{"formula": "CeZr2Si2H", "sg": "P4/mmm", "xc": "DFT-PBE", "largest atomic moment [μB]": 0.57, "magnetisation [T]": 0.00, "size of the spin polarisation at Fermi level [%]": 0.0, "lead of parallel spins over the best other order [meV per magnetic atom]": -1}
{"formula": "TiOCl", "sg": "Pmmn", "xc": "r²SCAN+rVV10", "density [g/cm³]": 3.26, "energy above competing phases [meV/atom]": 5, "cohesive energy [eV/atom]": 5.70, "expt.": "density 3.14 g/cm³ (FeOCl type, 293 K, pycnometry)"}
{"formula": "CuAlF6", "sg": "P42nm", "xc": "a learned potential, on a structure that the potential relaxed and DFT didn't", "volume by a learned potential, on a structure that it relaxed and DFT didn't [Å³ per atom]": 10.48, "formation energy by a learned potential, on a structure that it relaxed and DFT didn't [eV per atom]": -2.589, "energy above rivals by a learned potential, on a structure that it relaxed and DFT didn't [meV per atom]": 58}
{"formula": "MoO3", "sg": "P63/m", "xc": "r²SCAN+rVV10", "energy of formation [eV per atom]": -2.04, "expt.": "MoO3 (Pnma): formation enthalpy -745.3 kJ/mol, or -1.931 eV/atom (298 K, Kubaschewski thermochemical tables)"}
{"formula": "MgZnFe4O8", "sg": "R3m", "xc": "r²SCAN+U", "largest atomic moment [μB]": 3.96, "magnetisation [T]": 0.78, "lead of parallel spins over the best other order [meV per magnetic atom]": -132, "expt.": "Mg0.5Zn0.5Fe2O4 (alloy, Fd-3m): saturation magnetisation 0.35 T (ceramic)"}
{"formula": "ScTiBeSi2", "sg": "P4/mbm", "xc": "DFT-r2SCAN", "energy of formation [eV per atom]": -0.56}
{"formula": "ZrCl2", "sg": "C2/m", "xc": "r²SCAN+D4", "volume [Å³ per atom]": 22.4, "expt.": "ZrCl2 (R3m): volume 21.33 Å³/atom (diffraction)"}
{"formula": "NaTl2MoF6", "sg": "Fm-3m", "xc": "r²SCANh", "energy of formation [eV per atom]": -2.52}
{"formula": "Cd2Mn3O8", "sg": "R-3m", "xc": "DFT-r2SCAN", "energy of formation [eV per atom]": -1.83}
{"formula": "PaN", "sg": "P63/mmc", "xc": "DFT-r2SCAN", "volume [Å³ per atom]": 15.3}
{"formula": "BaBiF6", "sg": "P1", "xc": "derived from G₀W₀@HSE06", "widening of HSE06's gap by G0W0 [eV]": 2.09}
{"formula": "LaAuIn", "sg": "P-62m", "xc": "DFT-r2SCAN", "density [g/cm³]": 9.80, "energy above competing phases [meV/atom]": -44, "cohesive energy [eV/atom]": 4.12, "states at Fermi level [per eV per atom]": 0.44}
{"formula": "MgVN2", "sg": "R-3m", "xc": "DFT-r2SCAN", "net moment [μB per atom]": 0.00}
{"formula": "D019 WCo3", "sg": "P63/mmc", "xc": "DFT-PBE", "density [g/cm³]": 12.94, "energy above competing phases [meV/atom]": -65, "cohesive energy [eV/atom]": 5.95, "states at Fermi level [per eV per atom]": 0.50}
{"formula": "POCl3", "sg": "Pnma", "xc": "r²SCAN+D4", "density [g/cm³]": 1.98, "energy above competing phases [meV/atom]": 13}
{"formula": "Li3Hg", "sg": "I4/mmm", "xc": "DFT-r2SCAN", "volume [Å³ per atom]": 17.3, "expt.": "Li3Hg (Fm-3m): volume 17.65 Å³/atom (diffraction)"}
{"formula": "pyrite-type PdF2", "xc": "DFT-r2SCAN", "largest atomic moment [μB]": 1.36, "magnetisation [T]": 0.00, "lead of parallel spins over the best other order [meV per magnetic atom]": -90}
{"formula": "LiFeN", "sg": "Pmma", "xc": "DFT-r2SCAN", "net moment [μB per atom]": 0.00}
{"formula": "BiCuMo2O8", "sg": "I-4", "xc": "r²SCAN+rVV10", "volume [Å³ per atom]": 12.3}
{"formula": "KMgP", "sg": "P4/nmm", "xc": "r²SCAN+rVV10", "shear modulus [GPa]": 22, "Young's modulus [GPa]": 56}
{"formula": "CoCr2O6", "sg": "P42/mnm", "xc": "r²SCAN+U", "largest atomic moment [μB]": 1.74, "magnetisation [T]": 0.42, "size of the spin polarisation at Fermi level [%]": 100, "lead of parallel spins over the best other order [meV per magnetic atom]": 123}
{"formula": "W3Te2Br2", "sg": "P-1", "xc": "r²SCAN+D4", "energy of formation [eV per atom]": -0.17}
{"formula": "Pd2Se3Cl", "sg": "P-1", "xc": "r²SCAN+rVV10", "energy of formation [eV per atom]": -0.41}
{"formula": "Cs2PtAu2(CN)4", "sg": "C2/m", "xc": "r²SCANh", "calculated band gap [eV]": 3.46}